Calculated properties

Task: estimate the DFT (r2SCAN) result for AuScSeS (space group P3m1).
Answer: calculated minimum direct energy gap 1.33 eV

Q: What does rev-vdW-DF2 give for Mo3N2 (space group R-3m)?
A: The E_f is -0.49 eV/atom.

Q: What does strained cells' levels (r²SCAN, without spin-orbit coupling) give for Mg4ZnSe5 (space group I-4) (temperature: 600, bands: hse06, carriers: electrons, doping: 19)?
A: The CBM deformation potential E_def is 3.8 eV.

Task: estimate the DFT (r2SCAN) result for BaNiOsO6 (space group P312) (remark: the magnetic order is undecided).
Answer: site magnetic moment (max.) 1.46 Bohr magnetons, saturation magnetisation μ_0M_s 0.18 T, absolute spin polarisation at the Fermi level 98 % and ferromagnetic stabilization energy relative to the lowest competing magnetic order -1 meV per magnetic atom

Task: estimate the G0W0 from r²SCAN result for Pt₂Ge₃ (space group No. 62).
Answer: inelastic lifetime τ of 2 eV electrons in the G0W0 approximation 12.8 fs, G₀W₀ IMFP for 2 eV electrons 6.1 nm, G₀W₀ IMFP for 5 eV electrons 1.5 nm, τ_h at 2 eV (G₀W₀) 9.7 fs and inelastic scattering length of holes at 2 eV in the G0W0 approximation 3.0 nm

Experimentally, Zr3GeO8 (I-42m) has a volume of 10.91 Å³/atom (diffraction).
Task: estimate the DFT (r2SCAN) result for Zr₃GeO₈ (space group No. 215).
Answer: volume per atom 10.8 Å³/atom

Q: What does DFT (r2SCAN) give for Be₂CaP₂ (space group No. 164)?
A: The D_calc is 2.49 g/cc, the formation energy ΔE_cp relative to the most competing phases is -121 meV/atom and the cohesive energy (E_coh) is 4.16 eV/atom.

Q: What does DFT (r2SCAN) give for Lu₂CaO₄ (space group No. 62)?
A: The lattice thermal conductivity along the a axis at room temperature from the Boltzmann transport equation with r2SCAN is 2.02 W/m·K, the lattice contribution to the thermal conductivity along b at room temperature (Boltzmann transport, r2SCAN meta-GGA) is 5.18 W/m·K, the c-axis lattice thermal conductivity at room temperature from the Boltzmann transport equation with r2SCAN is 2.05 W/m·K, the phonon mean-free-path at a normalised accumulated thermal conductivity of 0.5 at room temperature (Peierls–Boltzmann equation, r²SCAN) is 14.9 nm, the lattice contribution to the thermal conductivity at room temperature (directional average, single isotope per element, r2SCAN + BTE) is 3.09 W/m·K and the four-phonon scattering fraction for heat-carrying modes at room temperature from the Boltzmann transport equation with r2SCAN is 13.6 %.

Task: estimate the r²SCAN+U result for Fe₃Li₂F₈ (space group No. 212) (temperature: 300, grain: 20).
Answer: four-phonon contribution to the total scattering rate of heat-carrying phonons at room temperature (BTE, r2SCAN+U) 7.5 % and MFP above which phonons contribute half of κ_L at room temperature from the Boltzmann transport equation with r²SCAN+U 36.8 nm

Task: estimate the hybrid DFT (HSE06) result for stannite-type GaZn₂CuSe₄ (temperature: 300).
Answer: c-axis κ_l at room temperature obtained by solving the BTE at the HSE06 level 9.26 W/m·K

Task: estimate the HSE06+D3 result for ThTe₃ (space group No. 11) (temperature: 300).
Answer: c-axis κ_l at room temperature obtained by solving the BTE at the HSE06 level 0.95 W/m·K

Q: What does DFT-PBEsol give for La3ZrO (space group Pm-3m)?
A: The incompressibility is 69 GPa.